First-principles data

Q: What does r2SCAN+rVV10 give for Li2Ga3AlAs2Te4 in Cm, monoclinic?
A: The mean atomic volume is 25.9 Å³/atom.

Q: What does r2SCAN+rVV10 give for NaP4N7 in C2/c, monoclinic?
A: The mean atomic volume is 10.9 Å³/atom.

Q: What does r2SCAN meta-GGA give for LiAlSi2N4 in Pc, monoclinic?
A: The magnetic moment per atom is 0.00 μB per atom.

Q: What does r2SCAN meta-GGA give for Al3BO6 in Pnma (temperature: 300, grain: 20)?
A: The lattice thermal conductivity along [001] at 300 K obtained by solving the BTE with r2SCAN force constants is 14.30 W/(m K).

Q: What does r2SCAN meta-GGA give for Mg4Pt3H5 in I4mm?
A: The mean atomic volume is 11.2 Å³/atom.

Task: estimate the r2SCAN meta-GGA result for Zr2GaC in P63/mmc, hexagonal.
Answer: density ρ 6.44 g/cm3, decomposition energy ΔEd (compound minus competing phases) 38 meV atom⁻¹, cohesive energy per atom 6.28 eV per atom and density of states at the Fermi energy 0.30 per eV per atom

Q: What does r2SCAN+rVV10 give for CsCuSe4 in P212121, orthorhombic?
A: The bulk modulus is 18 GPa.

Q: What does r2SCAN meta-GGA give for the (111) surface of ScHfB4 in Pmma?
A: The surface energy is 2.97 J/m^2.

Q: What does TASK give for AgGa2SbS2 in Cmc21, orthorhombic?
A: The calculated energy difference ΔEg between the smallest direct and fundamental band gaps in TASK is 0.00 eV.

Task: estimate the r2SCAN+rVV10 result for TlCuS in P4/nmm, tetragonal.
Answer: density ρ 8.11 g/cm3, decomposition energy ΔEd (compound minus competing phases) 19 meV atom⁻¹ and cohesive energy per atom 3.52 eV per atom

Q: What does r2SCAN meta-GGA give for KNaGdScS4 in P21/c, monoclinic?
A: The magnetic moment per atom is 0.00 μB per atom.

Task: estimate the r2SCAN+U result for WMo2O6 in P321, trigonal.
Answer: density ρ 7.34 g/cm3 and decomposition energy ΔEd (compound minus competing phases) 21 meV atom⁻¹

Q: What does r2SCAN+rVV10 give for KCu3S2 in P-3m1?
A: The mean atomic volume is 22.3 Å³/atom.
Experimentally, KCu3S2 (C2/m) has a volume of 18.23 Å³/atom (diffraction).

Q: What does r2SCAN meta-GGA give for Pb4Cu2Se4S in Cm, monoclinic (spin-restricted)?
A: The mean atomic volume is 25.8 Å³/atom.

Task: estimate the phonons alone in r2SCAN, at 300 K result for LaNiPO in P4/nmm, tetragonal (spin-orbit: if heavy).
Answer: r2SCAN electron-phonon resistivity at 300 K, SOC-corrected where applicable 59.17 μΩ-cm and electron MFP at 300 K (r²SCAN, incl. SOC correction if any) 3.7 nm

Q: What does r2SCAN+U give for Cu2MgHfO4 in C2/m?
A: The bulk modulus is 132 GPa.